Simulation summary

Calculations on a two-dimensional crystal of CdI2-type iron dibromide [P-3m1] (1 layer thick) with r²SCAN yield a total magnetic moment per atom of 1.33 μ_B/atom.

With SCAN, we obtain for Mn_Li in tetragonal LiOH (anhydrous lithium hydroxide) [P4/nmm] (-1% biaxial strain in the (001) plane, 1/8 doping) a net spin magnetisation per cell of 4.031 μ_B and a largest local magnetic moment (spin contribution) of 3.935 μ_B.

Calculations on VSnS4 [P2/m] with LDA yield a DOS near E_F (about ±0.2 eV) of 0.457 states/eV per atom, a spin polarization around the Fermi energy of 31.98 % and a largest local magnetic moment (spin contribution) of 0.666 μ_B.

Calculations on monoclinic CuNbO3 (100) [C2/m] (d_slab = 10.2 Å) with HSE06 yield a computed minimum direct band gap of 2.555 eV. Measurements on bulk CuNbO3 (Pc) find a band gap of 1.57 eV (powder, diffuse reflectance).

Calculations on Bi_Te in trigonal In4TeSeS2 [P3m1] ((0001) biaxial strain ε_∥ = -1.5% (ordered-cell indexing), 1 of 4 sublattice sites) with PBE+D3(BJ) (remark: doubtful: the moment doesn't fit the electron count, so bands are partly filled on this k-mesh) yield a computed energy of the lowest unoccupied state relative to the highest occupied state of 0.000 eV.

With LDA, we obtain for the (110) surface of zinc-blende GaSb [F-43m] (17.1 Å film) a nearest-neighbor distance averaged over all atoms of 2.611 Å, a separation of the film's two opposite outermost atomic planes of 15.50 Å and a shortest interatomic distance of 2.592 Å.

Calculations on a (11-20) slab of rhombohedral CuAlTe2 (copper aluminium ditelluride) [R-3m] (d_slab = 8.0 Å) with PBEsol yield a valence band maximum below the vacuum level of 5.19 eV.

Calculations on Vac_Ta^× (site 2 of 2) in orthorhombic Ta2WMoP4 [Amm2] (24-atom supercell) with PBEsol yield a DOS near E_F (about ±0.4 eV) of 0.353 states/eV per atom.

With MS2, we obtain for a (110) slab of TaTe4 (tantalum tetratelluride) (approximately 9 Å thick, with Se on the outermost Te sites) a DOS near E_F (about ±0.2 eV) of 0.416 states/eV per atom.

Calculations on monoclinic CSi2 [Cm] with PBEsol yield a bulk elastic modulus of 143 GPa.

With PET-MAD-S 1.6 (machine-learned potential), we obtain for monoclinic SnSi2 [Cm] a heat of formation of 0.14 eV per atom.

Calculations on PdNiGeSi [Pmm2] with PBEsol yield a polycrystalline shear wave velocity of 2.316 km s⁻¹ and an elastic Debye temperature θ_D of 327.5 K.

Calculations on Cu_Ag^× in tetragonal AgCuIn2Se4 [I-4] (32-atom supercell) with PBE yield a computed energy of the lowest unoccupied state relative to the highest occupied state of 0.000 eV.

With PBE, we obtain for NaYAgIn [P4mm] a heat of formation of -0.21 eV per atom.

Calculations on trigonal GaAlN2 (11-20) [P3m1] (d_slab = 9.4 Å) with PBEsol yield a surface formation energy of 2.15 J/m².

With PBE, we obtain for a neutral As interstitial in Sb3As [R-3m] (under +1.5% of biaxial strain in the (0001) plane, 32-atom cell) a computed energy of the lowest unoccupied state relative to the highest occupied state of 0.000 eV.

With LDA, we obtain for a two-dimensional crystal of InGa5Se4S2 an alloy formation energy referenced to the corresponding In3Se2S and Ga3Se2S sheets of 11.50 meV/atom.

With PBE, we obtain for tetragonal PbCaTiRuO6 [I-4] an average volume per atom of 12.1 Å³ per atom.

Calculations on Sn_In in trigonal InGaAlP3 [P3m1] (substitution level 1/4) with PBE (remark: doubtful) yield a substitution energy E_sub of 1.08 eV.

With PBE, we obtain for CaF2-type cobalt disilicide (111) (d_slab = 18.4 Å) (remark: doubtful: it includes the strain energy of another functional's geometry) a surface formation energy of 1.55 J/m².

Calculations on C_N (site 4 of 4) in monoclinic Ga4Al3N4P3 [Cm] (doped with 12.5% carbon) with PBEsol yield a lattice parameter along the a axis of 11.42 Å, a lattice constant b of 3.355 Å, a lattice parameter c of 10.56 Å, a mean dopant–neighbour distance over the 4 closest atoms of 1.969 Å and a ΔV/V (per-atom volumes) of 0.232 %.

With r²SCAN, we obtain for Cu_Ru (next to 8 Ga) in orthorhombic Ru6Ga5Al [Pmmm] (doped with 8.33% copper) a DOS near E_F (about ±0.4 eV) of 0.601 states/eV per atom.

With PBEsol, we obtain for Vac_O^× (next to 6 Li and 1 Ti) in hexagonal Li8TiO6 [P63cm] (30-atom supercell) a mean radial shift ⟨Δr⟩ of the defect's first neighbours (negative if inward) of 0.112 Å and a maximum host-atom displacement of 0.138 Å.

With TPSS, we obtain for As substituting for Si (next to 1 C) in CSi3 [P3m1] (1 in 27) a DOS near E_F (about ±0.4 eV) of 0.207 states/eV per atom.

With r²SCAN, we obtain for Vac_O^× (site 2 of 2) in orthorhombic SnSiO4 [C2221] (24-atom supercell) (remark: doubtful: the result may have an error that comes from the set-up or the analysis) a mean radial shift ⟨Δr⟩ of the defect's first neighbours (negative if inward) of -0.150 Å.

Calculations on BaSrTiZrO6 [Pmmm] with rigid-ion Morse (force field) yield a bulk elastic modulus of 172 GPa.

With PBE, we obtain for chalcopyrite copper aluminium disulphide (110) (d_slab = 5.7 Å) a surface formation energy of 0.46 J/m².

With r²SCAN, we obtain for P_Se (site 2 of 3) in monoclinic ZnCr2O2Se2 [Cm] (substitution level 1/8) (remark: doubtful: it includes the strain energy of another functional's geometry) a substitution energy E_sub of 1.54 eV.

With PBEsol, we obtain for Vac_N^× (site 1 of 4) in monoclinic Mg2SnSiN4 [Pc] (32-atom supercell) a net spin magnetisation per cell of 1 μ_B and a largest local magnetic moment (spin contribution) of 0.056 μ_B.

Calculations on monoclinic Ba2BiTaO6 [C2/m] with PBE yield a computed bandgap of 2.52 eV. Experiment gives Ba2BiTaO6 (R-3) a band gap of 3.2 eV (film, 40 nm, optical absorption).

Calculations on cubic CsKSiF6 (110) [F-43m] (d_slab = 12.1 Å) with PBEsol yield a computed minimum direct band gap of 6.687 eV.

With PBEsol, we obtain for orthorhombic LaGaSb2 [C2221] a computed bandgap of 0.00 eV.